Computed values

We ran optB88-vdW on ellisite (Tl3AsS3) (remark: doubtful: it includes the strain energy of another functional's geometry) and found that its ΔHf is -0.42 eV/atom.
We ran AM05 on chromium tetraboride (No. 71) and found that its ΔHf is -0.35 eV/atom.
When In2GaBAs4 (No. 25) is calculated with DFT (r2SCAN), the ΔHf is -0.15 eV/atom.
We ran MACE-MPA-0 (machine-learned potential) on Th4Si3GeSe4 (C2/m) and found that its ΔHf is -1.23 eV/atom.
We ran DFT (PBEsol) on Cs3KRb2Au3Br3 (Cm) and found that its ΔHf is -0.97 eV/atom.
We ran optPBE-vdW on MgNbIrZn (F-43m) and found that its ΔHf is -0.38 eV/atom.
We ran mBEEF on RbGaIn2Cl6 (No. 146) (remark: doubtful: it includes the strain energy of another functional's geometry) and found that its ΔHf is -1.29 eV/atom.
When calcium monoaluminate (No. 182) is calculated with MACE-MPA-0 (machine-learned potential), the ΔHf is -3.09 eV/atom. When CaAl2O4 (P21/c) is measured, the formation enthalpy is -2320 kJ/mol (298 K, thermochemical tables).
When MgZn8 (I4/mmm) is calculated with MACE-MPA-0 (machine-learned potential), the ΔHf is -0.01 eV/atom.
We ran PET-MAD-S 1.6 (machine-learned potential) on Sr2AuCu (No. 38) and found that its ΔHf is -0.44 eV/atom.
When NbSn2PtS8 (No. 10) is calculated with rVV10, the ΔHf is -0.59 eV/atom.
When GaAl3PSb3 (No. 8) is calculated with DFT (PBEsol), the ΔHf is -0.18 eV/atom.
When MgSnTe2 (No. 166) is calculated with rSCAN, the ΔHf is -0.58 eV/atom.
We ran r2SCAN+D3(BJ) on MgCd2HgS4 (No. 38) and found that its ΔHf is -0.91 eV/atom.
When Ag2CaSiTe4 (No. 121) is calculated with vdW-DF-cx (remark: doubtful: it includes the strain energy of another functional's geometry), the ΔHf is -0.33 eV/atom.
We ran DFT (PBEsol) on La2ZnO4 (No. 139) and found that its ΔHf is -2.83 eV/atom.